DFT results

Crystal & Space group & System & experiment & Functional & Result \\
\hline
AgIn & Pm-3m & (211) surface plane & - & r2SCAN+rVV10 & surface energy σ 0.5 J/m^2 \\
KP3 & P1 & - & - & r²SCAN & E_f -0.4 eV/atom \\
ilmenite-type TiSnO3 & - & - & bulk modulus 23 GPa (synchrotron powder diffraction in a diamond anvil cell to 19 GPa) & r2SCAN+rVV10 & bulk modulus 44 GPa \\
Ag2Cu4Ta2TeSe7 & Cm & - & - & r2SCAN+rVV10 with the gap of HSE06, with independent particles & film k at 193 nm 1.27; 193 nm refractive index (RI) of the film 2.28 \\
rhombohedral graphite (C) & - & - & C (diamond, Fd-3m): Grüneisen parameter 1.1 (298 K, from expansion), linear thermal expansion coefficient 1 10⁻⁶/K (300 K, type IIa) & r2SCAN+rVV10, quasi-harmonic to first order & linear thermal expansivity α averaged from 300 K to 1000 K using the r2SCAN meta-GGA 9.7 ×10⁻⁶ K⁻¹; thermal pressure coefficient αK_T at 300 K calculated with r²SCAN 0.85 MPa/K; thermodynamic Gruneisen parameter γth at T = 300 K from the r2SCAN meta-GGA 0.53; mean linear thermal expansion coefficient at 300 K from r2SCAN 8.3 ×10⁻⁶ K⁻¹ \\
Ta3Re & Immm & (103) surface plane & - & r²SCAN & surface energy σ 3.3 J/m^2 \\
MgPo & F-43m & - & - & r2SCAN+rVV10 & E_f -0.7 eV/atom \\
Sc2S3 & C2/m & temperature: 300 & - & r²SCAN & κL,c(300 K) from DFT (r2SCAN) + phonon BTE 4.26 W/m·K \\
TiVC & I-42d & - & - & r²SCAN & E_f -0.6 eV/atom \\
Pt2SnSb2Te & P2_1 & - & - & r2SCAN+rVV10 & E_f -0.6 eV/atom \\
Zr2Rh & I4/mmm & - & - & PBEsol & E_f -0.6 eV/atom \\
HfTa5C3 & P31m & - & - & r²SCAN & bulk modulus 250 GPa \\
Rb2CuNbTe4 & Pca2_1 & - & - & r²SCAN & E_f -0.8 eV/atom \\
Pd2PtAl6 & P4/mmm & - & - & r2SCAN, from the optical spectrum & ωp,intra 6.91 eV \\
Zn2Pt2GeO8 & C2/m & - & - & r²SCAN & shear modulus of elasticity 56 GPa; modulus of elasticity 149 GPa \\
LiPd3H4 & Cccm & - & - & r²SCAN & total magnetic moment per atom 0.0 μ_B/atom \\